| Crystal | Symmetry | Case | Method | Result | measured |
|---|---|---|---|---|---|
| PtCoFe | I4mm, no. 107 | - | DFT-PBEsol | lattice parameter along the a axis 2.679 Å; unit-cell parameter c 10.40 Å; density ρ 13.78 g/cm3; mean nearest-neighbour distance 2.496 Å; shortest interatomic contact 2.427 Å | - |
| rhombohedral LAO | R-3c, no. 167 | Ni_Al center, x_Ni = 12.5% | DFT (r2SCAN) | lattice parameter along the a axis 5.382 Å; unit-cell parameter c 13.12 Å; mean dopant–neighbour distance over the 6 closest atoms 1.942 Å; relative variation of the volume per atom 0.602 % | - |
| Ti3La4O12 | R-3, no. 148 | - | DFT (r2SCAN) | lattice parameter along the a axis 5.562 Å; unit-cell parameter c 26.21 Å | a = 5.561, c = 26.24 Å (diffraction) |
| PbTiBa2O6 | Fm-3m, no. 225 | N_O center, substituted fraction x = 1/18 | DFT (r2SCAN) | lattice parameter along the a axis 8.298 Å; mean dopant–neighbour distance over the 2 closest atoms 2.113 Å; relative variation of the volume per atom 0.734 % | - |
| Ge6S3Se2Te | Cm, no. 8 | Sb_Se center (site 2 of 2), substituted fraction x = 1/6 | DFT-PBEsol | lattice parameter along the a axis 12.84 Å; b 3.894 Å; unit-cell parameter c 11.26 Å; mean dopant–neighbour distance over the 6 closest atoms 2.845 Å; relative variation of the volume per atom 1.222 % | - |
| TiS3 | P21/m | Rh substituting for S (site 2 of 3), 1 in 24 | r²SCAN+D3(BJ) | lattice parameter along the a axis 4.932 Å; b 3.395 Å; unit-cell parameter c 8.649 Å; average distance from the dopant site to its nearest neighbor 2.263 Å; relative variation of the volume per atom -2.052 % | - |
| CaSn2O4 | Imma | - | DFT (r2SCAN) | lattice parameter along the a axis 6.242 Å; b 7.549 Å; unit-cell parameter c 9.139 Å | - |
| K2MoO3S | P-1 | - | hybrid DFT (HSE06) | lattice parameter along the a axis 6.213 Å; b 7.216 Å; unit-cell parameter c 7.765 Å | - |
| Sn3Pd2RuMg3 | P-62m, no. 189 | Ga_Sn center, substituted fraction x = 1/9 | DFT (r2SCAN) | lattice parameter along the a axis 7.566 Å; unit-cell parameter c 3.317 Å; mean dopant–neighbour distance over the 4 closest atoms 2.643 Å; relative variation of the volume per atom -1.431 % | - |
| Rb3MgH5 | I4/mcm | K substituting for Rb (8-fold site), 1 in 12 | hybrid DFT (HSE06) | lattice parameter along the a axis 7.901 Å; unit-cell parameter c 12.30 Å; mean dopant–neighbour distance over the 8 closest atoms 2.978 Å; relative variation of the volume per atom -1.104 % | - |
| rock salt gallium(II) telluride | - | Se_Te center, substituted fraction x = 1/16 | DFT-PBEsol | lattice parameter along the a axis 5.785 Å; mean dopant–neighbour distance over the 6 closest atoms 2.802 Å; relative variation of the volume per atom -1.087 % | - |
| Cu4Nb4TaSi4 | I4/m, no. 87 | - | DFT (r2SCAN) | lattice parameter along the a axis 10.16 Å; unit-cell parameter c 3.594 Å | - |